First-principles data

According to r2SCAN, B2 cobalt aluminide [No. 221] (at 5 GPa) has an atomic volume of 11.0 Å3/atom. According to PBEsol, NbZr2CN2 [No. 156] has an atomic volume of 11.6 Å3/atom. At the r2SCAN level, fcc iridium [No. 225] (at 4 GPa) shows an atomic volume of 14.1 Å3/atom. Experiment gives Ir (Fm-3m) at ambient pressure a volume of 14.15 Å³/atom (diffraction). According to TPSS, magnesite (magnesium carbonate) [No. 167] (-0.5% biaxial strain in the (0001) plane) has an atomic volume of 9.4 Å3/atom. Measurements on unstrained MgCO3 (R-3c) find a volume of 9.32 Å³/atom (diffraction). According to CHGNet 0.3.0 (machine-learned potential), Mg2Si (magnesium silicide) [No. 225] (-0.75% uniaxial strain along [110]) has an atomic volume of 21.4 Å3/atom. Measurements on unstrained Mg2Si (Fm-3m) find a volume of 21.22 Å³/atom (diffraction). According to PET-OMAD-S (machine-learned potential), Ti2AlN MAX phase (at 10 GPa) has an atomic volume of 12.1 Å3/atom. At the PBEsol level, C15 CaAl2 [Fd-3m] shows an atomic volume of 20.9 Å3/atom. As measured, CaAl2 (Fd-3m) has a volume of 21.49 Å³/atom (diffraction). At the r2SCAN level, GeS (germanium monosulfide) [No. 187] shows an atomic volume of 19.8 Å3/atom. Experiment gives GeS (Pnma) a volume of 20.54 Å³/atom (diffraction). At the PBEsol level, RbO3I [No. 160] shows an atomic volume of 17.9 Å3/atom. In the lab, RbO3I (Pm-3m) shows a volume of 18.47 Å³/atom (diffraction). At the r2SCAN level, Li2Zn2AsP [P-4m2] (1 + 1 superlattice) shows an atomic volume of 16.3 Å3/atom. According to MACE-MPA-0 (machine-learned potential), AgCuAl2 [Pmm2] has an atomic volume of 15.1 Å3/atom. At the rev-vdW-DF2 level, ordered In0.75Al0.25N [No. 166] shows an atomic volume of 11.9 Å3/atom.